{"compound": "RbKZnO2 (rubidium potassium zinc oxide)", "space_group": "#107", "method": "PET-MAD-S 1.6 (machine-learned potential)", "Hill-averaged shear modulus G_H [GPa]": 9.90, "E_Hill [GPa]": 27.00, "elastic constant C11 [GPa]": 44.99, "elastic constant C12 [GPa]": 20.59, "elastic constant C13 [GPa]": 24.10, "elastic constant C33 [GPa]": 80.49}
{"compound": "Cd4Zn3S5Te2", "space_group": "#160", "system": "+1% biaxial strain in the (0001) plane", "method": "Stillinger-Weber (force field)", "ΔE vs. the undeformed cell [meV/atom]": 2.277, "average in-plane stress (σ_xx + σ_yy)/2 (tensile > 0) [GPa]": 1.448}
{"compound": "ordered Ti0.5Hf0.5VN2", "space_group": "#156", "method": "PET-OMat-S (machine-learned potential)", "bulk modulus B [GPa]": 222}
{"compound": "Ba-Mg-Ag-Au compound BaMg2AgAu", "space_group": "#107", "method": "DFT (PBEsol)", "product of resistivity and electron mean free path in the ab plane [10⁻¹⁶ Ω m²]": 14.59, "product of resistivity and electron mean free path along the c direction [10⁻¹⁶ Ω m²]": 18.00, "polycrystalline Poisson's ratio ν (Hill average)": 0.335, "longitudinal sound speed in the polycrystalline material [km s⁻¹]": 3.248, "shear sound speed (polycrystalline) [km s⁻¹]": 1.617, "Debye temperature derived from elastic moduli [K]": 184.7}
{"compound": "alpha′-Ag3In", "space_group": "Pm-3m", "system": "-0.5% uniaxial strain along [111]", "method": "HSE06 hybrid DFT", "remark": "doubtful: the k-mesh, or the interpolation on it, may be too coarse", "softest optical mode frequency at q = 0 (negative if unstable) [1/cm]": 91.55}
{"compound": "ordered AlP0.6Sb0.4", "space_group": "#160", "method": "HSE06 hybrid DFT", "calculated direct band gap [eV]": 1.194, "orientationally averaged effective hole mass (harmonic average) [m_0]": 0.294}
{"compound": "CaPbCl4 (calcium lead chloride)", "space_group": "#123", "method": "DFT (PBEsol)", "remark": "without LO-TO splitting", "highest phonon wavenumber at q = 0 (without LO–TO splitting) [1/cm]": 218}
{"compound": "InYScAl", "space_group": "F-43m", "method": "OFR2", "E_f [eV per atom]": -0.46}
{"compound": "Zn3In2O6 (zinc indium oxide)", "space_group": "#160", "system": "+3% biaxial strain in the (0001) plane", "method": "HSE06 hybrid DFT", "calculated band gap [eV]": 2.21, "observed": "unstrained Zn3In2O6 (lamellar, wurtzite-type ZnO slabs interspersed with InO3 lamella, R-3m): band gap 2.6 eV"}
{"compound": "ordered Cs0.5Na0.5MgBi", "space_group": "#99", "method": "r2SCAN meta-GGA", "orientationally averaged effective hole mass (harmonic average) [m_0]": 0.418}
{"compound": "Mg3AlN3", "space_group": "P4/mmm", "method": "r2SCAN meta-GGA", "softest optical mode frequency at q = 0 (negative if unstable) [1/cm]": 144.4}
{"compound": "ordered Na0.5K0.5H", "space_group": "#160", "method": "DFT (PBEsol)", "E_f [eV per atom]": -0.13}
{"compound": "Cd2Mn3SSe4", "space_group": "#160", "method": "DFT (PBEsol)", "remark": "not the ground state", "E_f [eV per atom]": -0.36}
{"compound": "D022-Mn3Ga", "system": "+2% uniaxial strain along [001]", "method": "DFT (PBEsol)", "remark": "without LO-TO splitting", "highest phonon wavenumber at q = 0 (without LO–TO splitting) [1/cm]": 271}
{"compound": "CdTa2O6 (cadmium tantalum oxide)", "space_group": "#12", "method": "r2SCAN meta-GGA", "calculated band gap [eV]": 4.38}
{"compound": "Li3NbSe3Te", "space_group": "R3m", "method": "r2SCAN meta-GGA", "crystallographic density D_x [g/cc]": 3.102, "average nearest-neighbor distance ⟨d_NN⟩ [Å]": 2.502, "unit-cell parameter a [Å]": 9.173, "lattice constant c [Å]": 10.54, "mean Li-site bond distance (CN = 6) [Å]": 2.841}
{"compound": "Ni-Pd-Ag compound Ni5Pd3Ag2", "space_group": "#5", "method": "r2SCAN meta-GGA", "electronic DOS in a window of about ±0.4 eV centered on the Fermi energy [states/eV per atom]": 0.808, "spin polarization ratio near the Fermi energy [%]": -64.43, "highest phonon frequency at q = 0 for the cell used in the calculation [1/cm]": 255.0, "maximum atom-resolved spin moment [μ_B]": 0.913, "mixing enthalpy with respect to Immm Pd4Ag and Immm Ni4Ag [meV/atom]": 37.20}
{"compound": "TiSi2C3", "space_group": "#119", "system": "+0.75% uniaxial strain along [001]", "method": "r2SCAN meta-GGA", "ΔE vs. the undeformed cell [meV/atom]": 0.515, "axial stress under uniaxial loading (tensile positive) [GPa]": 2.035}
{"compound": "K2HOCl", "space_group": "#11", "system": "+1% uniaxial strain along [001]", "method": "MACE-MPA-0 (machine-learned potential)", "ΔE vs. the undeformed cell [meV/atom]": 0.190, "axial stress under uniaxial loading (tensile positive) [GPa]": 0.275}
{"compound": "ordered Cd0.6Mg0.4Te", "space_group": "#44", "method": "rev-vdW-DF2", "remark": "doubtful: it includes the strain energy of another functional's geometry", "E_f [eV per atom]": -0.58}
{"compound": "LaNbS4 (lanthanum niobium sulfide)", "space_group": "#88", "method": "GW (G0W0@PBEsol)", "calculated band gap [eV]": 2.32}
{"compound": "tetragonal SrTiO3", "method": "HSE06 hybrid DFT", "remark": "without LO-TO splitting", "highest phonon wavenumber at q = 0 (without LO–TO splitting) [1/cm]": 856, "observed": "SrTiO3 (cubic perovskite, Pm-3m): highest zone-centre phonon 546 cm⁻¹ (earlier experimental reports)"}
{"compound": "Ti2ZnN (titanium zinc nitride)", "space_group": "#63", "method": "HSE06 hybrid DFT", "E_f [eV per atom]": -1.13}
{"compound": "CaSrSTe", "space_group": "R3m", "method": "DFT (PBEsol)", "calculated band gap [eV]": 1.33}
{"compound": "BeCd4SSe4", "space_group": "#160", "method": "HSE06 hybrid DFT", "calculated band gap [eV]": 1.77}
{"compound": "CsCl-type RuAl", "method": "DFT (PBEsol)", "electronic DOS in a window of about ±0.4 eV centered on the Fermi energy [states/eV per atom]": 0.764, "Hill-averaged shear modulus G_H [GPa]": 116.1, "E_Hill [GPa]": 296.4, "elastic constant C11 [GPa]": 342.4, "elastic constant C12 [GPa]": 159.8, "elastic constant C44 [GPa]": 136.4, "observed": "shear modulus 106 GPa (polycrystal, experimental column of Table 8), Young's modulus 267 GPa"}
{"compound": "Ba3In2O6 (barium indium oxide)", "space_group": "#139", "method": "evGW@r2SCAN", "calculated direct band gap [eV]": 2.994}
{"compound": "Ca-La-Ag-Cu compound CaLaAgCu", "space_group": "#216", "method": "r2SCAN+SOC", "E_f [eV per atom]": -0.19}
{"compound": "W-Pt-Cu compound WPtCu", "space_group": "#129", "system": "+2% biaxial strain in the (110) plane", "method": "HISS+SOC", "electronic DOS in a window of about ±0.2 eV centered on the Fermi energy [states/eV per atom]": 0.295, "ΔE vs. the undeformed cell [meV/atom]": 8.356, "average in-plane stress (σ_xx + σ_yy)/2 (tensile > 0) [GPa]": 4.532}
{"compound": "vacancy-ordered double perovskite Cs2TiCl6", "method": "BEEF-vdW", "E_f [eV per atom]": -2.02, "observed": "formation enthalpy -1797 kJ/mol"}
{"compound": "Ta-Ru-Cd compound Ta3RuCd2", "space_group": "#123", "method": "DFT (PBEsol)", "bulk modulus B [GPa]": 164}
{"compound": "MgCd5S6 (magnesium cadmium sulfide)", "space_group": "#8", "system": "-3.6% biaxial strain in the (010) plane", "method": "r2SCAN meta-GGA", "calculated band gap [eV]": 1.81}